GaBAsSb in Pmm2 (+3% [100] uniaxial strain) was studied in r²SCAN+D4 (remark: doubtful), where its N(E) within ~0.2 eV of E$_F$ equals 0.035 states/eV per atom. Within DFT-PBEsol, LaGa2 in P6/mmm is found to have a N(E) within ~0.2 eV of E$_F$ of 0.560 states/eV per atom and an average Fermi velocity of 4.628 10⁵ m/s. NBT in P4/mmm was studied in SevenNet-l3i5 (machine-learned potential), where its bulk elastic modulus equals 181 GPa. Experimentally, Si (Fd-3m) has a volume of 20.02 Å³/atom (diffraction). silicon was studied in Tersoff (force field), where its cell volume per atom equals 20.0 Å3/atom. Within AM05, Bi$_7$Sb in R3m (+2% [0001] uniaxial strain) is found to have a computed E$_g$ of 0.00 eV. Ti$_2$Pd$_2$AlP in R3m was studied in DFT-PBEsol, where its average electron effective mass equals 1.73 m0. MgInAlO$_4$ in R3m was studied in PBE+D4 (remark: doubtful: it includes the strain energy of another functional's geometry), where its ΔH$_f$ equals -2.51 eV atom⁻¹. PbZn3SeSTe2 in Cm was studied in PBE0, where its computed minimum vertical band gap equals 2.669 eV.